Computed values

[PET-MAD-S 1.6 (machine-learned potential)] ordered Sc₀.₈Al₀.₂N in R-3m, no. 166: shear modulus (Hill average) = 164.4 GPa, Young's modulus (Hill average) = 391.1 GPa, elastic constant C11 = 436.0 GPa, elastic constant C12 = 109.6 GPa, elastic constant C13 = 84.68 GPa, elastic constant C33 = 461.9 GPa
[GW (G0W0@PBE)] InAl₂P₃ in P3m1, no. 156, -2.4% equibiaxial strain in (0001): calculated smallest direct gap = 2.616 eV
[PBE] LiNbNCl in P-6m2, +2.4% biaxial strain in the (0001) plane: density of states within about 0.2 eV of the Fermi level = 0.548 states/eV per atom
[PBE] SnPbZr₂O₆ in Pmm2, no. 25, ε_[010] = +1.5%, uniaxial: mean electron effective mass = 0.37 m_e
[PW91] ordered Zr₀.₅Ti₀.₅TaSi in Amm2, no. 38, at a pressure of 12 GPa: density of states within about 0.2 eV of the Fermi level = 0.795 states/eV per atom
[PBEsol] Nb₃AsP₂ in Cm, no. 8, Cm site ordering, fraction of unlike pairs = 50%: volume = 16.1 Å³/atom
[LAK] ordered In₀.₇₅Al₀.₂₅P in I2₁2₁2₁, no. 24: calculated band gap = 2.26 eV; vs experimental value: In0.75Al0.25P (alloy, P63mc): band gap 2.05 eV (nanostructure, 300 K, cathodoluminescence)
[LDA] ordered Mo₀.₅W₀.₅O₃ in P4mm, no. 99, -2.4% equibiaxial strain in (001): energy relative to the unstrained cell = 20.92 meV/atom, mean in-plane stress, positive in tension = -9.989 GPa
[PBE] AgCu2Al in F-43m, at 3 GPa: density of states within about 0.2 eV of the Fermi level = 0.268 states/eV per atom, mean Fermi velocity = 12.41 10⁵ m/s
[r2SCAN] BaSr2Ti3O9 in Cmmm: lattice constant a = 5.579 Å, lattice constant b = 16.72 Å, lattice constant c = 3.940 Å, density = 5.424 g/cm³, mean distance to the nearest neighbour = 2.124 Å
[PBE+D3(BJ)] CuPt-ordered Al₀.₅Ga₀.₅As (remark: doubtful: it includes the strain energy of another functional's geometry): energy relative to the P-4m2 order = -0.705 meV/atom
[GW (G0W0@PBEsol)] pyrite-type RuS2 in Pa-3: calculated band gap = 0.71 eV; vs experimental value: band gap 1.4 eV (laurite, approximate value)